Computed values

formula	symmetry	system	theory	result	measured
LaMnNP	P4/nmm	-	PBEsol	unit-cell parameter a 3.767 Å; c-axis length 8.174 Å	-
SrH2O2	Pnma	Ba substituting for Sr, 1 in 8	HSE06	unit-cell parameter a 10.07 Å; lattice constant b 3.971 Å; c-axis length 6.089 Å; mean distance between the dopant and its 11 nearest neighbours 2.773 Å; change in cell volume per atom 2.679 %	-
trigonal Ru$_{3}$RhPt	P3m1, #156	-	r2SCAN	unit-cell parameter a 2.719 Å; c-axis length 21.74 Å	-
Nb$_{2}$InC MAX phase	-	-	PBEsol	unit-cell parameter a 3.158 Å; c-axis length 14.33 Å	a = 3.17 Å (MAX phase)
trigonal NiCuSn$_{2}$	P$\bar{3}$m1, #164	$\mathrm{Al_{Sn}}$, 1 in 18	r2SCAN	unit-cell parameter a 4.004 Å; c-axis length 5.051 Å; mean distance between the dopant and its 6 nearest neighbours 2.575 Å; change in cell volume per atom -0.959 %	-
tetragonal LaRh$_{2}$P$_{2}$	I4/mmm, #139	-	r2SCAN	unit-cell parameter a 4.196 Å; c-axis length 19.30 Å; calculated density 7.950 g/cm³; mean nearest-neighbour distance 2.549 Å; shortest nearest-neighbor distance 2.343 Å	-
trigonal GeBiTe$_{3}$	P$\bar{3}$1m, #162	-	r2SCAN+D3(BJ)	unit-cell parameter a 7.365 Å; c-axis length 7.441 Å	-
PbSi5Ge6	P3m1	P substituting for Ge (site 2 of 6), 1 in 18	r2SCAN	unit-cell parameter a 3.973 Å; c-axis length 19.95 Å; mean distance between the dopant and its 4 nearest neighbours 2.528 Å; change in cell volume per atom -0.274 %	-
tetragonal Rb$_{2}$AgCuBr$_{4}$Cl$_{2}$	I4/mmm, #139	-	r2SCAN	unit-cell parameter a 7.370 Å; c-axis length 10.67 Å	-
tetragonal UCuC$_{2}$	P4/nmm, #129	-	PBEsol	unit-cell parameter a 3.468 Å; c-axis length 7.403 Å; calculated density 12.15 g/cm³; mean nearest-neighbour distance 1.831 Å; shortest nearest-neighbor distance 1.449 Å	-
trigonal ScPdGe	P31m, #157	-	r2SCAN	unit-cell parameter a 6.720 Å; c-axis length 3.943 Å	-
Cs2CaMnF6	Fm-3m	O substituting for F, 1 in 18	HSE06	unit-cell parameter a 8.836 Å; mean distance between the dopant and its 2 nearest neighbours 2.036 Å; change in cell volume per atom -1.806 %	-
Ta5Ti3C8	R3m	Nb substituting for Ta (site 3 of 5), 6.67% Nb	r2SCAN	unit-cell parameter a 3.127 Å; c-axis length 61.10 Å; mean distance between the dopant and its 6 nearest neighbours 2.231 Å; change in cell volume per atom 0.045 %	-
triclinic Sc$_{3}$Te$_{4}$	P$\bar{1}$, #2	$\mathrm{Se_{Te}}$ (4-fold site), 1 in 20	r2SCAN	unit-cell parameter a 4.126 Å; lattice constant b 7.215 Å; c-axis length 7.930 Å; mean distance between the dopant and its 4 nearest neighbours 2.725 Å; change in cell volume per atom -0.834 %	-
SrCaSi	P31m	-	PBEsol	unit-cell parameter a 7.997 Å; c-axis length 4.774 Å	-
scheelite ZrGeO$_{4}$	-	$\mathrm{Er_{Zr}}$, 1 in 4	PBEsol	unit-cell parameter a 4.891 Å; c-axis length 10.60 Å; mean distance between the dopant and its 8 nearest neighbours 2.266 Å; change in cell volume per atom 1.562 %	-
tetragonal Sc$_{4}$Ru$_{3}$In	P4/mmm, #123	-	r2SCAN	unit-cell parameter a 4.584 Å; c-axis length 6.720 Å	-
triclinic Ca$_{3}$Zr$_{3}$Te$_{3}$SO$_{17}$	P1, #1	-	HSE06	unit-cell parameter a 7.190 Å; lattice constant b 7.470 Å; c-axis length 7.651 Å	-
monoclinic ordered In$_{0.6}$Al$_{0.4}$Sb	Cm, #8	-	r2SCAN	unit-cell parameter a 7.840 Å; lattice constant b 4.527 Å; c-axis length 18.67 Å	-
Cs2KMoF6	Fm-3m	-	r2SCAN	unit-cell parameter a 9.198 Å	a = 9.21 Å (powder, X-ray diffraction)
NiAs-type SnCu	-	$\mathrm{Pt_{Cu}}$, 1 in 16	r2SCAN	unit-cell parameter a 4.136 Å; c-axis length 5.050 Å; mean distance between the dopant and its 8 nearest neighbours 2.692 Å; change in cell volume per atom 0.573 %	-
enargite-type Cu$_{3}$PSe$_{4}$	-	B incorporated on the Cu sublattice (site 1 of 2), 1 out of 12	r2SCAN	unit-cell parameter a 7.868 Å; lattice constant b 6.568 Å; c-axis length 6.288 Å; mean distance between the dopant and its 4 nearest neighbours 2.083 Å; change in cell volume per atom -0.447 %	-
tetragonal RuCuAl$_{4}$	I4/mmm, #139	$\mathrm{Ag_{Ru}}$, 1 in 4	r2SCAN	unit-cell parameter a 6.037 Å; c-axis length 5.493 Å; mean distance between the dopant and its 10 nearest neighbours 2.619 Å; change in cell volume per atom 1.725 %	-
orthorhombic Zr$_{2}$ZnO	Cmcm, #63	-	r2SCAN	unit-cell parameter a 3.240 Å; lattice constant b 17.51 Å; c-axis length 4.346 Å; calculated density 7.109 g/cm³; mean nearest-neighbour distance 2.322 Å; average distance from O to its 6 nearest neighbors 2.293 Å	-
orthorhombic InSe	Pmmn, #59	$\mathrm{Sn_{In}}$ (6-fold site), 1 in 12	r2SCAN	unit-cell parameter a 4.139 Å; lattice constant b 14.87 Å; c-axis length 5.513 Å; mean distance between the dopant and its 6 nearest neighbours 3.036 Å; change in cell volume per atom 0.793 %	-
GeSi7	R-3m	As substituting for Ge, under +0.8% of biaxial strain in the (0001) plane ({111} on the underlying cubic axes), 14.3% As	PBEsol	unit-cell parameter a 4.953 Å; c-axis length 24.83 Å; mean distance between the dopant and its 6 nearest neighbours 2.577 Å; change in cell volume per atom 0.188 %	-
orthorhombic CsKCdPb	Ama2, #40	-	r2SCAN	unit-cell parameter a 6.846 Å; lattice constant b 8.822 Å; c-axis length 11.60 Å	-
trigonal Y$_{2}$SSeH$_{2}$	P$\bar{3}$m1, #164	-	HSE06	unit-cell parameter a 3.793 Å; c-axis length 7.598 Å	-
monoclinic Nb6C5	C2/m	V substituting for Nb (site 1 of 2), 1 in 18	r2SCAN	unit-cell parameter a 5.481 Å; lattice constant b 9.437 Å; c-axis length 5.469 Å; mean distance between the dopant and its 5 nearest neighbours 2.139 Å; change in cell volume per atom -0.987 %	-
Pt$_{2}$NiCu$_{3}$	-	(001)-oriented film, about 11 Å thick (on the ordered crystal's own axes)	PBEsol	unit-cell parameter a 3.694 Å; lattice constant b 3.694 Å; mean nearest-neighbour distance 2.545 Å; vertical distance between the top and bottom atoms 9.041 Å	-
tetragonal Sc$_{2}$TiNbGe$_{2}$	P$\bar{4}$m2, #115	-	r2SCAN	unit-cell parameter a 3.910 Å; c-axis length 7.349 Å; calculated density 5.556 g/cm³; mean nearest-neighbour distance 2.783 Å; shortest nearest-neighbor distance 2.760 Å	-
monoclinic RhCoCuAl$_{3}$	C2, #5	$\mathrm{Ni_{Rh}}$, 1 in 4	r2SCAN	unit-cell parameter a 4.143 Å; lattice constant b 12.47 Å; c-axis length 2.876 Å; mean distance between the dopant and its 14 nearest neighbours 2.686 Å; change in cell volume per atom -1.078 %	-